Simulation summary

- WCrSe4 (No. 187): rev-vdW-DF2 E_form -0.51 eV atom⁻¹
- Cd3Pb5O8 (Imm2): DFT-PBEsol E_form -0.98 eV atom⁻¹
- GePdNi2Si4 (No. 6): PET-OMat-S (machine-learned potential) E_form -0.18 eV atom⁻¹
- RuNi2Co3 (No. 156): MACE-MPA-0 (machine-learned potential) E_form 0.09 eV atom⁻¹
- GeSiCSn (No. 160): DFT-PBE (remark: doubtful: it includes the strain energy of another functional's geometry) E_form 0.39 eV atom⁻¹
- CdGa2SiO6 (No. 164): PBE+D3(BJ) E_form -1.68 eV atom⁻¹
- La3FeAl2O9 (No. 123): vdW-DF (remark: doubtful: it includes the strain energy of another functional's geometry) E_form -3.14 eV atom⁻¹
- LaSc2S4Br (No. 123): DFT-PBEsol E_form -1.90 eV atom⁻¹
- Ta3MoTe8 (No. 187): PET-OMat-S (machine-learned potential) (remark: doubtful: it includes the strain energy of another functional's geometry) E_form -0.32 eV atom⁻¹
- K2TaNbO6 (No. 5): MACE-MPA-0 (machine-learned potential) E_form -2.63 eV atom⁻¹
- Ta2Nb4C3 (C2/m), C2/m order with 44% unlike pairs: DFT (LDA) E_form -0.57 eV atom⁻¹
- ZnCdHgSe3 (P3m1): DFT-PBEsol E_form -0.45 eV atom⁻¹
- In5P2As2Sb (R3m): LAK (remark: doubtful: it includes the strain energy of another functional's geometry) E_form -0.38 eV atom⁻¹
- La3Y3TaNbO14 (P1): DFT-PBEsol E_form -3.48 eV atom⁻¹
- GeZr3O8 (No. 25): DFT-PBEsol (remark: doubtful: it includes the strain energy of another functional's geometry) E_form -2.97 eV atom⁻¹
- PdIr3SiGe3 (No. 6): DFT-PBEsol E_form -0.49 eV atom⁻¹
- PbMgSeTe (No. 160): r2SCAN+rVV10+SOC E_form -0.73 eV atom⁻¹
- Ga2SeS (R3m): DFT-r2SCAN (remark: doubtful: it includes the strain energy of another functional's geometry) E_form -0.72 eV atom⁻¹
- Pd4GeSi (No. 187): DFT (LDA) (remark: doubtful: it includes the strain energy of another functional's geometry) E_form -0.49 eV atom⁻¹
- 6H-ZnS (P63mc), started as P63mc: PET-MAD-S 1.6 (machine-learned potential) E_form -1.02 eV atom⁻¹; vs measured: ZnS (sphalerite, F-43m): formation enthalpy = -1.0674 eV/atom (298.15 K)
- Li2AgF6 (P42/mnm): SevenNet-0 (machine-learned potential) E_form -1.76 eV atom⁻¹
- Cd2AsI (No. 160): DFT (LDA) E_form -0.28 eV atom⁻¹
- CuAlAsBr (R3m): PBE+D3 E_form -0.11 eV atom⁻¹
- AlTaSe4 (No. 10): PBE+D3(BJ) E_form -0.70 eV atom⁻¹
- ZnGeN2 (P-6m2): PBE+D3(BJ) E_form 0.69 eV atom⁻¹
- Hf2W (Cmmm): DFT-PBEsol E_form 0.17 eV atom⁻¹
- In2SbAs (No. 216): r2SCAN+D3(BJ) (remark: doubtful: it includes the strain energy of another functional's geometry) E_form -0.26 eV atom⁻¹
- Mg2Zn4S3Te3 (P3m1): DFT (LDA) (remark: doubtful: it includes the strain energy of another functional's geometry) E_form -0.73 eV atom⁻¹
- WMo3S8 (No. 44): PET-OMat-S+D3(BJ) (machine-learned potential) E_form -1.00 eV atom⁻¹
- CaZrBi2 (No. 166): DFT (LDA) E_form -0.65 eV atom⁻¹
- FePt (Pm-3m): DFT-PBEsol E_form -0.01 eV atom⁻¹; vs measured: FePt (P4/mmm): formation enthalpy = -46 kJ/mol (high-temperature direct synthesis calorimetry)
- Mo3SnS8 (No. 25): SCAN (remark: doubtful: it includes the strain energy of another functional's geometry) E_form -0.59 eV atom⁻¹